First-principles data

Sr<sub>2</sub>Au<sub>2</sub>PAs in P-6m2, no. 187, (11-20) face, 6.6 Å film by sX-LDA (remark: doubtful: the gap is so narrow that the bands may be crossed or inverted) -> calculated direct band gap 0.107 eV
YTlSeTe in P-6m2, no. 187, (11-20) face, 8.4 Å film by mBEEF -> calculated direct band gap 1.947 eV
Zn3Se2Te in P63mc, (10-10) surface, 10.6 Å film by r²SCAN -> calculated direct band gap 1.710 eV
ZrS2Br2 in C2/m, sheet, 1 layer by HISS -> calculated direct band gap 2.974 eV
Li2TlCl3, (010) film, about 8 Å thick (on the ordered crystal's own axes) by HISS+SOC -> calculated direct band gap 4.456 eV
Ag<sub>2</sub>HgGeSe<sub>3</sub>Te in Cm, no. 8, (010) face, 12.6 Å film by HSE12 -> calculated direct band gap 1.664 eV
BaScAuS<sub>3</sub> in P2<sub>1</sub>/m, no. 11, (010) face, 5.9 Å film by HISS -> calculated direct band gap 2.619 eV
Y<sub>2</sub>GeCl<sub>2</sub> in R-3m, no. 166, 2D sheet, 3 layers by HSE12s -> calculated direct band gap 0.999 eV
Cs<sub>3</sub>Rb<sub>2</sub>I<sub>5</sub>, film with its surfaces parallel to the (100) planes, about 8 Å thick ({211} on the underlying cubic axes) by HSE06 -> calculated direct band gap 3.586 eV
Li2HCl in R-3m, (11-20) surface, 11.6 Å film by r2SCAN+D3(BJ) -> calculated direct band gap 4.331 eV
Tl2HfSe3 in P21/m, sheet, 1 layer by HISS+SOC -> calculated direct band gap 1.653 eV
Ba<sub>2</sub>ZnAsSb in P2<sub>1</sub>/m, no. 11, (100) face, 14.9 Å film by LDA -> calculated direct band gap 0.350 eV
CdZn<sub>4</sub>S<sub>3</sub>Te<sub>2</sub> in Imm2, no. 44 by HISS+SOC -> calculated direct band gap 1.928 eV
Ca<sub>6</sub>S<sub>5</sub> in C2/m, no. 12, (010) face, 6.0 Å film by HSE06 -> calculated direct band gap 1.679 eV
HCdOF, film with its surfaces parallel to the (010) planes, about 11 Å thick (on the ordered crystal's own axes), with Br for the outermost F by HSE06 -> calculated direct band gap 2.467 eV
Ba<sub>2</sub>CdB<sub>2</sub>O<sub>6</sub> in C2/m, no. 12, (100) face, 4.2 Å film by HSE03 -> calculated direct band gap 3.226 eV
LaAgSeTe in R-3m, no. 166, (11-20) face, 4.7 Å film by HSE06 -> calculated direct band gap 2.415 eV
Pb<sub>4</sub>CdS<sub>5</sub> in I4/m, no. 87, (001) face, 8.8 Å film by PBEsol -> calculated direct band gap 1.252 eV
CsMgBr3 in P63/mmc, (10-10) surface, 13.1 Å film by HSE06 -> calculated direct band gap 5.342 eV
Rb<sub>2</sub>MgZn<sub>2</sub>Se<sub>4</sub> in C2/m, no. 12, (010) face, 6.0 Å film by HISS -> calculated direct band gap 1.806 eV
NaIn2I3 in Immm, (001) surface, 7.2 Å film by r²SCAN -> calculated direct band gap 1.898 eV
Mg<sub>3</sub>S<sub>2</sub>Se in Immm, no. 71 by r²SCAN -> calculated direct band gap 2.977 eV
SiSn in P4<sub>3</sub>22, no. 95, (001) face, 4.5 Å film, hydrogen-capped by LAK -> calculated direct band gap 3.056 eV
ThTlTe<sub>2</sub>Br in P2<sub>1</sub>/m, no. 11, (010) face, 8.9 Å film by r2SCAN+SOC -> calculated direct band gap 1.833 eV
In3Al2PSb4 in Cm by HSE06 -> calculated direct band gap 0.824 eV
La2GeI2 in R-3m, sheet, 1 layer by HSE06 -> calculated direct band gap 0.806 eV
ScBiTe3 in R3m, sheet, 1 layer by HSE06+D3 -> calculated direct band gap 1.870 eV
Ca2PbBr6 in C2/m, sheet, 1 layer by rVV10 -> calculated direct band gap 3.590 eV
Zn<sub>3</sub>SSe<sub>2</sub> in Cc, no. 9, (010) face, 11.8 Å film by HSE06 -> calculated direct band gap 2.903 eV
Ag<sub>2</sub>HgGeSe<sub>4</sub> in I-42m, no. 121, (100) face, 5.9 Å film by HSE06 -> calculated direct band gap 1.974 eV
orthorhombic antiperovskite Sr<sub>3</sub>SiO, (001) face, 7.0 Å film by HSE06 -> calculated direct band gap 0.504 eV [measured: Sr3SiO (Pnma): optical gap = 0.84 eV (from a Tauc plot for a direct gap, at room temperature, by diffuse reflectance, on a pressed powder)]
Bi<sub>2</sub>Se<sub>2</sub>Te in Immm, no. 71, (010) face, 8.7 Å film by PBEsol -> calculated direct band gap 0.270 eV [measured: bulk Bi2Se2Te (alloy, R-3m): band gap = 0.25 eV (ARPES at 10-80 K)]